Calculated properties

compound; symmetry; case; theory; remark; result; measured
Cs₂PdTl₂; I4/mmm; -; optB86b-vdW; -; magnetic moment 0.00 μB per atom; -
Mg₂IrSi; P6₃/mmc; -; r2SCAN; -; atomic volume 16.6 Å^3/atom; -
Co3Ni; Pm-3m; (111) surface; r2SCAN; -; surface energy 2.31 J/m²; -
MnCoAs₂; P6̄m2; -; r2SCAN; -; "shear modulus 55 GPa; Young's modulus 141 GPa"; -
Cu₆GaO₈; Immm; -; r²SCAN+U+rVV10; the magnetic order is undecided; magnetic moment 0.07 μB per atom; -
NiPt5GaAl; P4/mmm; (112) surface; r2SCAN; -; surface energy 1.69 J/m²; -
BaBi2Se4; Imma; -; r2SCAN; -; calculated bandgap 1.24 eV; -
RbScO(CN₂); P4/nmm; -; r²SCAN+rVV10; -; calculated bandgap 2.55 eV; -
AcGaN₂; P4/nmm; -; r2SCAN; -; formation energy per atom -0.89 eV atom⁻¹; -
Ru₂ZrGa; P4/mmm; -; r2SCAN; -; calculated bandgap 0.00 eV; -
Nb₂MoO₈; Cm; -; r2SCAN; -; bulk modulus K 145 GPa; -
RaCdSiTe₄; Ama2; -; HSE06; -; calculated bandgap 1.68 eV; -
Sr₃Te₂S; P3̄m1; -; the study of doping limits (r²SCAN+rVV10, against HSE06's band edges); -; "lowest Fermi level attainable by p-type doping, referenced to the VBM -0.47 eV; n-type Fermi-level pinning position below the conduction band edge -1.31 eV; larger of the n-type and p-type doping limits -0.47 eV"; -
stannite-type copper zinc germanium sulfide; -; (102) face; r2SCAN; -; surface energy 0.57 J/m²; -
Magnéli phase Ti₈O₁₅; -; -; r2SCAN; the magnetic order is undecided; "highest magnetic moment on any atom 0.29 μ_B; Js 0.10 T; magnitude of the spin polarisation of the Fermi-level density of states 96 %"; -
Ba₈O(O₂)₇; C2/m; -; HSE06; -; calculated bandgap 3.84 eV; -
Ni₃Al₂; P1̄; -; r2SCAN; -; formation energy per atom -0.53 eV atom⁻¹; -
CuSc₅Hf₂Ta₈O₃₂; P2; (212̄) face; r2SCAN; -; "semilocal ionisation potential IP = E_vac − EV 4.79 eV; electron affinity (semilocal DFT) 3.23 eV"; -
Pr₂ScGaO₆; P2₁/c; -; r2SCAN; -; "shear modulus 86 GPa; Young's modulus 223 GPa"; -
ErY₂CuO₆; P1̄; -; HSE06; 4f levels left out; calculated bandgap 2.22 eV; -
TaNbNi₆; P6̄m2; -; r2SCAN; -; "shear modulus 102 GPa; Young's modulus 268 GPa"; -
D019 WCo₃; -; -; r2SCAN; -; formation energy per atom 0.09 eV atom⁻¹; -
zirconium titanate; P2; -; r2SCAN; -; formation energy per atom -3.49 eV atom⁻¹; ZrTiO4 (orthorhombic alpha-PbO2 type, disordered, Pbcn): formation enthalpy = -2015 kJ/mol (powder, 298 K, oxide-melt solution calorimetry with tabulated oxide enthalpies)
WSiP3; R3m; -; r2SCAN; -; formation energy per atom -0.33 eV atom⁻¹; -
V₃AuC₂; P6₃/mmc; -; r2SCAN; -; "shear modulus 91 GPa; Young's modulus 240 GPa"; -
Mg₁₂FeO₁₃; R3̄; -; r²SCAN+U; -; bulk modulus K 167 GPa; -
Li₂Mg₂Mo₃O₈; Cm; -; PBEsol; -; atomic volume 9.7 Å^3/atom; -
Ba₆ScAl₄IrO₁₅; Pc; -; r2SCAN; -; atomic volume 14.7 Å^3/atom; -
TiTcSi; P6̄2m; (101̄1) face; LDA; -; surface energy 3.06 J/m²; -
K₂Hf(AsO₄)₂; P3̄; neutral vacancy on the oxygen sublattice, O-rich conditions; r2SCAN; -; ΔEf 2.50 eV; -
Hf₃Co₄Si₄; Immm; -; r2SCAN; -; "density 9.73 g/cm³; formation energy ΔEcp relative to the most competing phases 14 meV atom⁻¹; cohesive energy (E_coh) 5.89 eV atom⁻¹; DOS(EF) 0.44 per eV per atom"; -
FeO; I-4m2; -; r²SCAN+U; -; "shear modulus 29 GPa; Young's modulus 80 GPa"; FeO (cubic, Fm-3m): shear modulus = 46.8 GPa (single crystal, isotropic average from single-crystal constants, nonstoichiometric wüstite, zero-pressure value of linear fit, GHz ultrasonic interferometry)